Simulation summary

## Ge3Sn [No. 8]
PBEsol results
⟨d_NN⟩ (Sn site, 4-fold coordination): 2.618 Å

## half-Heusler MgAuSn [F-43m], at 4.5 GPa
PBE+D3(BJ) results
electronic density of states near the Fermi level (within about 0.2 eV): 0.313 states/eV per atom
average Fermi velocity: 10.94 10⁵ m/s

## rock-salt potassium fluoride, ε_biax = +2.4% in the (001) plane
r2SCAN+D3(BJ) results
lowest zone-center optical phonon frequency (negative if imaginary): 168.2 cm-1

## CSi9 [No. 44]
PBE results
remark: doubtful: it includes the strain energy of another functional's geometry
formation energy: 0.11 eV per atom

## W2Sn2SSe7 [No. 156]
LDA results
V/N: 21.1 Å³/atom

## BNT [No. 12], ε_biax = +1% in the (100) plane
r2SCAN results
conduction-band effective mass: 1.65 mₑ

## vanadium hafnium tantalum carbide V2HfTa2C5 [No. 71], (010) biaxial strain, ε_∥ = +1.6%, ε_⊥ = 0
r2SCAN results
remark: doubtful
ΔE vs. the undeformed cell: 12.19 meV per atom

## L12 Fe3Au
PBEsol results
formation energy: 0.14 eV per atom

## Ti4HfCN4 [No. 160]
PBEsol results
a-axis length: 3.038 Å
unit cell dimension c: 37.04 Å
mass density: 7.372 g cm⁻³
average nearest-neighbor distance ⟨d_NN⟩: 2.134 Å
distance from hafnium to the closest atom in its first coordination shell: 2.187 Å
longest Hf–X distance (X = first-shell neighbor): 2.195 Å

## MgSiNSb [P3m1]
SevenNet-0+D3(BJ) (machine-learned potential) results
remark: doubtful: it relaxed to a cell whose proportions differ from the given one's by over 8%; without LO-TO splitting
highest phonon wavenumber at q = 0 (without LO–TO splitting): 831 cm-1

## Na3VS2O9 [P21/m]
PBE+U results
V/N: 12.8 Å³/atom

## zirconium tin selenide Zr5Sn3Se [No. 193], ε_biax = -1.6% in the (0001) plane
PBEsol results
electronic density of states near the Fermi level (within about 0.4 eV): 0.475 states/eV per atom
ΔE vs. the undeformed cell: 9.700 meV per atom
mean in-plane normal stress in the tension-positive convention: -4.708 GPa

## K3CuCr2O8 [P-3m1]
PET-OMat-S+D3(BJ) (machine-learned potential) results
arithmetic mean of the Voigt and Reuss shear moduli: 22.02 GPa
Hill-averaged Young's modulus: 57.49 GPa
elastic constant C11: 88.07 GPa
elastic constant C12: 43.98 GPa
elastic constant C13: 18.65 GPa
elastic constant C33: 104.4 GPa

## BaCaHf2O6 [P4/mmm]
MACE-MPA-0+D3(BJ) (machine-learned potential) results
lowest zone-center optical phonon frequency (negative if imaginary): -133.5 cm-1

## V2W3 [C2/m], +1.2% uniaxial strain along [001]
PBEsol results
V/N: 14.7 Å³/atom

## molybdenum monophosphide [No. 194]
MACE-MPA-0 (machine-learned potential) results
formation energy: -0.63 eV per atom

## cubic perovskite strontium ferrate(IV), (110)-layered antiferromagnetic order
PBEsol results
V/N: 11.1 Å³/atom

## Ge2TeSe [P4/mmm]
rev-vdW-DF2 results
mass density: 5.906 g cm⁻³
average nearest-neighbor distance ⟨d_NN⟩: 2.913 Å
a-axis length: 4.120 Å
unit cell dimension c: 5.826 Å
⟨d_NN⟩ (Ge site, 6-fold coordination): 2.913 Å

## Zr2SiN4 [No. 74], in the unit cell of Ge2SiN4
PBEsol results
average nearest-neighbor distance ⟨d_NN⟩: 1.853 Å
first-shell ⟨d⟩ at the Zr site: 1.989 Å

## Sc4BN5 [No. 12]
r2SCAN+rVV10 results
formation energy: -1.41 eV per atom

## lead titanium telluride PbTiTe3, isolated sheet
PBE results
electronic density of states near the Fermi level (within about 0.2 eV): 0.531 states/eV per atom

## TiZrS4 [P-3m1], +2.4% biaxial strain in the (0001) plane, other dimensions held
LDA results
ΔE vs. the undeformed cell: 11.85 meV per atom
mean in-plane normal stress in the tension-positive convention: 3.960 GPa

## magnesium titanium trioxide [No. 8]
PBEsol results
V/N: 9.8 Å³/atom
measured: MgTiO3 (R-3): volume = 10.26 Å³/atom (diffraction)

## strontium lithium gold antimonide SrLi3AuSb2 [No. 160]
MACE-MPA-0 (machine-learned potential) results
V/N: 22.4 Å³/atom

## zinc silicon nitride [No. 160]
PBE results
V/N: 10.8 Å³/atom

## WTiRu2O8 [P2/m], +1.5% uniaxial strain along [001]
PBE results
electronic density of states near the Fermi level (within about 0.4 eV): 0.537 states/eV per atom

## Fe-Pt-Pd-Ni compound FePtPdNi [No. 47]
PET-OMat-S (machine-learned potential) results
arithmetic mean of the Voigt and Reuss shear moduli: 84.17 GPa
Hill-averaged Young's modulus: 210.7 GPa

## tantalum vanadium oxide TaVO5 [No. 11], [100]–[010] shear strain: +3.6%
PBE+D3(BJ) results
remark: doubtful: the cells may differ in a second way, such as a distortion that only some of them made, so their differences needn't come from the stated change
conduction-band effective mass: 1.76 mₑ

## MgCdZnO3 [Imm2], +3% uniaxial strain along [100], other dimensions held
PBE results
remark: doubtful
ε_s: 10.5

## wurtzite gallium monoarsenide [No. 186]
PBEsol results
V/N: 22.7 Å³/atom
measured: GaAs (F-43m): volume = 22.59 Å³/atom (diffraction)

## WMoSSe3 [No. 156], ε_biax = -0.75% in the (0001) plane
LDA results
calculated E_g: 0.69 eV

## titanium orthosilicate [No. 65], ε_biax = -0.75% in the (010) plane
HSE03 results
calculated lowest direct bandgap: 2.402 eV